Formula	Space group	System	Theory	Remark	Result	expt.
Mg2CdHgTe4	#6	-	HSE06	-	theoretical band gap 1.50 eV	-
Pt6MgAl	#225	-	HISS+SOC	-	volume per atom 14.6 Å^3/atom	-
MnRu2Bi	#225	-	SevenNet-0 (machine-learned potential)	-	VRH shear modulus G 29.70 GPa; E_Hill 84.57 GPa; C11 221.4 GPa; C12 167.1 GPa; C44 31.51 GPa; Hill-averaged Poisson ratio 0.424	-
Al2Se2ClBr	#8	-	PBEsol+D3(BJ)-ATM	-	lowest Γ-point phonon frequency excluding acoustic modes (imaginary reported as negative) 40.18 cm-1	-
Ti5Cu3	#115	-	EAM (force field)	doubtful: it relaxed to a cell whose proportions differ from the given one's by over 8%	C11 209.4 GPa; C12 35.23 GPa; C13 42.19 GPa; C33 221.5 GPa; C44 -0.35 GPa	-
silicon carbide	#44	+0.75% biaxial strain parallel to (010)	GFN1-xTB (tight binding)	-	volume per atom 11.7 Å^3/atom	unstrained SiC (24-layer polytype, R3m): volume 10.37 Å³/atom (diffraction)
Pt2Ag2Zn	#139	-	HSE06	-	electronic DOS in a window of about ±0.2 eV centered on the Fermi energy 0.244 states/eV per atom; VRH shear modulus G 45.81 GPa; E_Hill 124.3 GPa; C11 221.4 GPa; C12 79.15 GPa; C13 132.8 GPa	-
LiRuO3	#11	-	MACE-MPA-0 (machine-learned potential)	doubtful: it relaxed to a cell whose proportions differ from the given one's by over 8%	K0 66 GPa	-